Simulation summary

Ga4As3Sb [Pmm2] | GFN1-xTB (tight binding) | Voigt–Reuss–Hill shear modulus: 26.93 GPa | Young's modulus E in the Hill approximation: 69.69 GPa | Poisson's ratio (Voigt–Reuss–Hill average): 0.294 | Vickers hardness predicted by an empirical model: 4.066 GPa | polycrystalline P-wave velocity: 4.241 km/s | vt (polycrystal): 2.290 km/s
ScRh3B [No. 221] | PBE | Voigt–Reuss–Hill shear modulus: 98.62 GPa | Young's modulus E in the Hill approximation: 253.7 GPa | elastic stiffness c11: 390.5 GPa | elastic stiffness c12: 101.7 GPa | elastic stiffness c44: 76.07 GPa | Poisson's ratio (Voigt–Reuss–Hill average): 0.286
Al3PAs2 [No. 9] | PET-OMAD-S (machine-learned potential) | Voigt–Reuss–Hill shear modulus: 37.51 GPa | Young's modulus E in the Hill approximation: 95.92 GPa | highest zone-center phonon frequency of the computed cell: 413.3 cm^-1 | energy relative to the ordered Imm2 structure: -0.492 meV per atom | Poisson's ratio (Voigt–Reuss–Hill average): 0.279 | Vickers hardness predicted by an empirical model: 5.664 GPa
CeLaTa2Te2 [No. 99] | SevenNet-l3i5 (machine-learned potential) | Voigt–Reuss–Hill shear modulus: 11.19 GPa | Young's modulus E in the Hill approximation: 31.81 GPa | elastic stiffness c11: 98.40 GPa | elastic stiffness c12: 70.51 GPa | elastic stiffness c13: 49.86 GPa | elastic stiffness c33: 81.60 GPa
SrMg4Hf [No. 187] | SevenNet-l3i5 (machine-learned potential) | Voigt–Reuss–Hill shear modulus: 15.40 GPa | Young's modulus E in the Hill approximation: 40.72 GPa | elastic stiffness c11: 63.72 GPa | elastic stiffness c12: 28.37 GPa | elastic stiffness c13: 26.20 GPa | elastic stiffness c33: 54.96 GPa
wurtzite AlSb | revPBE+D3(BJ) | Voigt–Reuss–Hill shear modulus: 30.42 GPa | Young's modulus E in the Hill approximation: 77.68 GPa | elastic stiffness c11: 102.9 GPa | elastic stiffness c12: 40.43 GPa | elastic stiffness c13: 28.22 GPa; vs experimental value: AlSb (F-43m): shear modulus = 33 GPa (polycrystal, 298 K), Young's modulus = 83 GPa (polycrystal, 298 K)
Ti2CuAl [P4/mmm] | PET-OMat-S (machine-learned potential) | Voigt–Reuss–Hill shear modulus: 37.60 GPa | Young's modulus E in the Hill approximation: 101.8 GPa | elastic stiffness c11: 161.5 GPa | elastic stiffness c12: 82.34 GPa | elastic stiffness c13: 99.38 GPa | elastic stiffness c33: 163.7 GPa
In2AlPSb2 [No. 44] | PET-OMAD-S (machine-learned potential) | Voigt–Reuss–Hill shear modulus: 21.76 GPa | Young's modulus E in the Hill approximation: 57.16 GPa
KPb2 [No. 227] | SevenNet-0 (machine-learned potential) | Voigt–Reuss–Hill shear modulus: 8.65 GPa | Young's modulus E in the Hill approximation: 22.87 GPa | elastic stiffness c11: 30.92 GPa | elastic stiffness c12: 16.52 GPa | elastic stiffness c44: 9.78 GPa | Poisson's ratio (Voigt–Reuss–Hill average): 0.321
ScInAlN3 [No. 12] | SevenNet-l3i5 (machine-learned potential) | Voigt–Reuss–Hill shear modulus: 83.87 GPa | Young's modulus E in the Hill approximation: 217.2 GPa | Poisson's ratio (Voigt–Reuss–Hill average): 0.295 | polycrystalline P-wave velocity: 7.144 km/s | vt (polycrystal): 3.852 km/s | Debye temperature from elastic constants: 572.2 K
Se [No. 152] | PET-MAD-S 1.6+D3(BJ) (machine-learned potential) (remark: doubtful: it relaxed to a cell whose proportions differ from the given one's by over 8%) | Voigt–Reuss–Hill shear modulus: 8.03 GPa | Young's modulus E in the Hill approximation: 19.90 GPa | elastic stiffness c11: 14.71 GPa | elastic stiffness c12: 4.56 GPa | elastic stiffness c13: 8.79 GPa | elastic stiffness c33: 68.34 GPa; vs experimental value: shear modulus = 9 GPa, Young's modulus = 24 GPa, C11 = 18.6 GPa (trigonal, single crystal, 298 K), C12 = 6.6 GPa (single crystal), C13 = 25.2 GPa (trigonal, single crystal, 298 K), C33 = 76.1 GPa (trigonal, single crystal, 298 K)
epsilon-TaN [No. 189] | PET-MAD-S 1.6 (machine-learned potential) | Voigt–Reuss–Hill shear modulus: 175.2 GPa | Young's modulus E in the Hill approximation: 434.1 GPa | elastic stiffness c11: 492.6 GPa | elastic stiffness c12: 211.0 GPa | elastic stiffness c13: 116.0 GPa | elastic stiffness c33: 623.6 GPa; vs experimental value: Young's modulus = 575.65 GPa (ε, 293 K)
TiSiO4 [No. 216] | PBEsol | Voigt–Reuss–Hill shear modulus: 25.51 GPa | Young's modulus E in the Hill approximation: 71.31 GPa | elastic stiffness c11: 138.6 GPa | elastic stiffness c12: 104.6 GPa | elastic stiffness c44: 33.54 GPa
ordered Sn0.5Si0.5 [No. 51] | PET-OMAD-S (machine-learned potential) | Voigt–Reuss–Hill shear modulus: 25.03 GPa | Young's modulus E in the Hill approximation: 65.69 GPa
Ta6PtPd [P4/mmm] | PET-OMat-S (machine-learned potential) | Voigt–Reuss–Hill shear modulus: 59.35 GPa | Young's modulus E in the Hill approximation: 162.2 GPa | elastic stiffness c11: 283.3 GPa | elastic stiffness c12: 158.1 GPa | elastic stiffness c13: 172.4 GPa | elastic stiffness c33: 250.2 GPa
CdFeTe2 [No. 115] | MACE-MPA-0 (machine-learned potential) | Voigt–Reuss–Hill shear modulus: 13.79 GPa | Young's modulus E in the Hill approximation: 37.23 GPa | highest zone-center phonon frequency of the computed cell: 182.9 cm^-1 | Poisson's ratio (Voigt–Reuss–Hill average): 0.350 | polycrystalline P-wave velocity: 3.318 km/s | vt (polycrystal): 1.593 km/s
CeMgBiSb [P4/nmm] | PET-OMat-S (machine-learned potential) | Voigt–Reuss–Hill shear modulus: 26.94 GPa | Young's modulus E in the Hill approximation: 68.04 GPa | elastic stiffness c11: 80.64 GPa | elastic stiffness c12: 40.45 GPa | elastic stiffness c13: 30.46 GPa | elastic stiffness c33: 69.14 GPa
zinc-blende BP | GFN1-xTB (tight binding) | Voigt–Reuss–Hill shear modulus: 135.0 GPa | Young's modulus E in the Hill approximation: 317.3 GPa | elastic stiffness c11: 304.5 GPa | elastic stiffness c12: 92.01 GPa | elastic stiffness c44: 158.4 GPa; vs experimental value: shear modulus = 136 GPa, Young's modulus = 324 GPa, C11 = 315 GPa (zincblende), C12 = 100 GPa (zincblende, 298 K, Brillouin scattering), C44 = 160 GPa (zincblende, 298 K, Brillouin scattering)
L12 Fe3Pt [No. 221] | PET-OMat-S (machine-learned potential) | Voigt–Reuss–Hill shear modulus: 38.39 GPa | Young's modulus E in the Hill approximation: 105.1 GPa | elastic stiffness c11: 154.5 GPa | elastic stiffness c12: 122.9 GPa | elastic stiffness c44: 68.54 GPa | Poisson's ratio (Voigt–Reuss–Hill average): 0.369
ordered CdTe0.25Se0.25S0.5 [No. 8] | SevenNet-l3i5 (machine-learned potential) | Voigt–Reuss–Hill shear modulus: 13.67 GPa | Young's modulus E in the Hill approximation: 37.33 GPa | Poisson's ratio (Voigt–Reuss–Hill average): 0.365 | polycrystalline P-wave velocity: 3.564 km/s | vt (polycrystal): 1.642 km/s | Debye temperature from elastic constants: 178.3 K
ordered Mg0.25Cd0.25Zn0.5O [No. 156] | MACE-MPA-0 (machine-learned potential) | Voigt–Reuss–Hill shear modulus: 30.65 GPa | Young's modulus E in the Hill approximation: 84.05 GPa | elastic stiffness c11: 150.0 GPa | elastic stiffness c12: 85.45 GPa | elastic stiffness c13: 83.59 GPa | elastic stiffness c33: 172.8 GPa
CaCdZnO3 [P3m1] | SevenNet-l3i5 (machine-learned potential) | Voigt–Reuss–Hill shear modulus: 22.01 GPa | Young's modulus E in the Hill approximation: 61.20 GPa | elastic stiffness c11: 121.6 GPa | elastic stiffness c12: 76.23 GPa | elastic stiffness c13: 76.67 GPa | elastic stiffness c33: 133.6 GPa
TiRuNiGa [No. 99] | PET-OMat-S (machine-learned potential) | Voigt–Reuss–Hill shear modulus: 77.61 GPa | Young's modulus E in the Hill approximation: 202.9 GPa | elastic stiffness c11: 269.6 GPa | elastic stiffness c12: 138.4 GPa | elastic stiffness c13: 116.2 GPa | elastic stiffness c33: 301.5 GPa
face-centered cubic Cu | SevenNet-0 (machine-learned potential) | Voigt–Reuss–Hill shear modulus: 37.85 GPa | Young's modulus E in the Hill approximation: 104.4 GPa | elastic stiffness c11: 175.8 GPa | elastic stiffness c12: 126.6 GPa | elastic stiffness c44: 50.50 GPa; vs experimental value: shear modulus = 46 GPa (fcc), Young's modulus = 120 GPa (hard drawn), C11 = 170 GPa (fcc, single crystal, listed beside 0 K calculations), C12 = 122.1 GPa (fcc), C44 = 75.4 GPa (fcc)
ordered InP0.625As0.375 [No. 6] | SevenNet-l3i5 (machine-learned potential) | Voigt–Reuss–Hill shear modulus: 28.38 GPa | Young's modulus E in the Hill approximation: 72.30 GPa
YSc3AlN5 [No. 160] | MACE-MPA-0 (machine-learned potential) | Voigt–Reuss–Hill shear modulus: 131.6 GPa | Young's modulus E in the Hill approximation: 321.2 GPa | elastic stiffness c11: 369.6 GPa | elastic stiffness c12: 113.9 GPa | elastic stiffness c13: 84.79 GPa | elastic stiffness c33: 419.0 GPa
Mg3Al [Pm-3m] | CHGNet 0.3.0 (machine-learned potential) | Voigt–Reuss–Hill shear modulus: 10.02 GPa | Young's modulus E in the Hill approximation: 27.91 GPa | elastic stiffness c11: 53.37 GPa | elastic stiffness c12: 38.21 GPa | elastic stiffness c44: 12.08 GPa | Poisson's ratio (Voigt–Reuss–Hill average): 0.393
rutile-type WO2 | PET-OMAD-S (machine-learned potential) | Voigt–Reuss–Hill shear modulus: 134.2 GPa | Young's modulus E in the Hill approximation: 348.0 GPa | elastic stiffness c11: 394.3 GPa | elastic stiffness c12: 305.2 GPa | elastic stiffness c13: 166.6 GPa | elastic stiffness c33: 500.3 GPa
Au2BiGaO4 [No. 164] | MACE-MPA-0 (machine-learned potential) | Voigt–Reuss–Hill shear modulus: 18.72 GPa | Young's modulus E in the Hill approximation: 52.76 GPa | elastic stiffness c11: 99.06 GPa | elastic stiffness c12: 77.12 GPa | elastic stiffness c13: 85.36 GPa | elastic stiffness c33: 255.1 GPa
NbSn2Te6 [No. 12] | PET-OMat-S (machine-learned potential) | Voigt–Reuss–Hill shear modulus: 9.08 GPa | Young's modulus E in the Hill approximation: 24.76 GPa | Poisson's ratio (Voigt–Reuss–Hill average): 0.363 | polycrystalline P-wave velocity: 2.563 km/s | vt (polycrystal): 1.187 km/s | Debye temperature from elastic constants: 126.2 K
ordered CoNiGe0.5Si1.5 [No. 6] | SevenNet-l3i5 (machine-learned potential) (remark: doubtful: it relaxed to a cell whose proportions differ from the given one's by over 8%) | Voigt–Reuss–Hill shear modulus: 47.53 GPa | Young's modulus E in the Hill approximation: 130.2 GPa
Hf2Ti5IrSi8 [No. 6] | PET-OMat-S (machine-learned potential) | Voigt–Reuss–Hill shear modulus: 79.79 GPa | Young's modulus E in the Hill approximation: 203.8 GPa | Poisson's ratio (Voigt–Reuss–Hill average): 0.277 | polycrystalline P-wave velocity: 6.142 km/s | vt (polycrystal): 3.410 km/s | Debye temperature from elastic constants: 455.3 K